First-principles data

[HSE] W-Mo-Pt-Al compound WMoPtAl [F-43m, cubic], at the lattice parameters of WMoNiAl (remark: without LO-TO splitting): maximum zone-center phonon frequency (no LO-TO splitting) = 338 cm^-1
[PET-OMat-S (machine-learned potential)] CaAlGa3 [I-4m2] (remark: without LO-TO splitting): maximum zone-center phonon frequency (no LO-TO splitting) = 254 cm^-1
[PET-OMat-S (machine-learned potential)] Y-Zn-Ga compound YZnGa [P63mc, hexagonal], external pressure of 4 GPa (remark: without LO-TO splitting): maximum zone-center phonon frequency (no LO-TO splitting) = 225 cm^-1
[SevenNet-0 (machine-learned potential)] indium gallium aluminum arsenide InGa2Al2As5 [I-4m2, tetragonal], ε_[110] = +1.5%, uniaxial (remark: without LO-TO splitting): maximum zone-center phonon frequency (no LO-TO splitting) = 324 cm^-1
[GGA-PBEsol] 1T-PdSe2 [P-3m1, trigonal], +0.75% shear deformation between [0001] and [1-100] (remark: without LO-TO splitting): maximum zone-center phonon frequency (no LO-TO splitting) = 226 cm^-1 [experiment: unstrained PdSe2 (orthorhombic puckered pentagonal layered, Pbca): highest zone-centre phonon = 271.5 cm⁻¹ (300 K, Raman)]
[GGA-PBEsol] Sr-Zn-In compound Sr4ZnIn [P4/mmm, tetragonal] (remark: without LO-TO splitting): maximum zone-center phonon frequency (no LO-TO splitting) = 116 cm^-1
[GGA-PBEsol] CsAcSSe [R3m, rhombohedral] (remark: without LO-TO splitting): maximum zone-center phonon frequency (no LO-TO splitting) = 200 cm^-1
[EAM (force field)] Fe4Ni5 [I4/mmm] (remark: without LO-TO splitting): maximum zone-center phonon frequency (no LO-TO splitting) = 272 cm^-1